| formula | symmetry | system | method | remark | result | observed |
|---|---|---|---|---|---|---|
| FeCo$_4$ intermetallic | I4/mmm | (110) surface, 5.3 Å film | GGA-PBE | - | electron spin polarization in an energy window around E$_F$ -73.69 %; maximum spin magnetic moment on a single atom 2.864 Bohr magnetons | - |
| palladium selenide (PdSe$_2$) | Pa$\bar{3}$ | (001) surface, 12.4 Å film | LDA | doubtful | density of states N(E) averaged over approximately E$_F$ ± 0.2 eV 0.479 states/eV per atom | - |
| lithium copper vanadium sulfide (Li$_2$CuVS$_4$) | P$\bar{4}$2m | substitutional Mo impurity at the vanadium site (Mo$_\text{V}$), 1 in 4 | GGA-PBEsol | - | energy of substitution 1.70 eV | - |
| KO4I | I41/a | Se substituting for I, 1 in 4 | GGA-PBE | doubtful | doped-site bond distance d$_{avg}$, averaged over the 4 nearest neighbours 1.675 Å; per-atom volume change ΔV/V$_0$ -1.060 % | - |
| ordered Cd$_{0.25}$Zn$_{0.75}$O | Cm | - | GGA-PBEsol | - | Hill shear modulus 30.06 GPa; Young's modulus (Voigt–Reuss–Hill average) 83.71 GPa; ν$_{VRH}$ 0.392; polycrystalline longitudinal elastic wave velocity v$_l$ 5.314 km/s; aggregate shear-wave velocity V$_S$ 2.237 km/s | - |
| ordered In$_{0.5}$Ga$_{0.5}$S | P6$_3$mc | sheet, 3 layers | LDA | doubtful | IP 6.39 eV | - |
| zinc-blende MgS | - | - | r²SCAN | - | mean atomic volume 22.6 Å³/atom | MgS (Fm-3m): volume = 17.61 Å³/atom (diffraction) |
| MgHg2Te3 | I-4m2 | (100) surface, 9.2 Å film | PBE+D3 | doubtful: it includes the strain energy of another functional's geometry | surface energy per unit area 0.35 J m-2 | - |